First-principles data

Formula, Symmetry, System, Method, Remark, Result
Ca3OSb2, Cmcm, -, r2SCAN+rVV10, -, crystallographic density D_x 4.20 g cm⁻³; E_hull (compound itself excluded from the hull) 64 meV atom⁻¹; cohesive energy (E_coh) 4.28 eV per atom; DOS at the Fermi level 0.13 per eV per atom
(0001) B3Co7Y2 surface, P6/mmm, -, r²SCAN, -, E_ad of Cl using r²SCAN -2.359 eV
BiCY3, Pm-3m, -, r²SCAN, -, shear modulus G 55 GPa; E 134 GPa
Y3Pd2Ag3, P-62m, -, r2SCAN+rVV10, -, calculated band gap 0.00 eV
Ga3Mo2Zn9, P-3m1, -, r2SCAN+rVV10, -, crystallographic density D_x 7.52 g cm⁻³; E_hull (compound itself excluded from the hull) -28 meV atom⁻¹; cohesive energy (E_coh) 2.70 eV per atom; DOS at the Fermi level 0.24 per eV per atom
Al3CuHf2, R-3m, -, r²SCAN, -, mean atomic volume 16.4 Å3/atom
Cs2Pb2Se3, I2_13, -, r2SCAN+rVV10, -, net spin moment 0.00 μB per atom
GeS3Sc4, C2/m, -, r2SCAN+rVV10, -, E_form -1.88 eV per atom
ZnBe2S3, Cmc21, -, "a hybrid's calculation of manganese's light (HSE06 ΔSCF on r2SCAN+U's structure, scaled to measurement)", -, Mn²⁺ photoluminescence (PL) energy 2.078 eV
Pd3Bi2As, Cmc21, (100) surface, r²SCAN, -, surface energy per unit area 0.49 J/m²
BaIr2Zn2, I4/mmm, -, r²SCAN, -, crystallographic density D_x 10.78 g cm⁻³; E_hull (compound itself excluded from the hull) 98 meV atom⁻¹; cohesive energy (E_coh) 4.11 eV per atom; DOS at the Fermi level 0.20 per eV per atom
Er4Cu5P7, I-42m, (102) surface, r²SCAN, -, surface energy per unit area 1.00 J/m²
PbSnTeSe, R3m, -, "the study of doping limits (r2SCAN, against HSE06's band edges)", -, E_C − E_F at the n-type doping limit 0.18 eV; E_pin(p-type) − E_VBM -0.44 eV
(001) Bi4Nd5Te surface, I4/m, -, r2SCAN+rVV10, -, electron work function 3.58 eV
(0001) Ag3Pt2 surface, R-3m, sites: 2, "RPA, on RPBE's structures", -, CO adsorption energy (RPA) 0.01 eV
As3GeInZn, Cm, tellurium substituting for arsenic, a hydrogen-like model (on r2SCAN+rVV10's band mass), a hydrogen-like estimate, "distance of the deepest charge transition level from the closer band edge, calculated with HSE06 0.00 eV; HSE06 tellurium donor ionization energy 0.00 eV"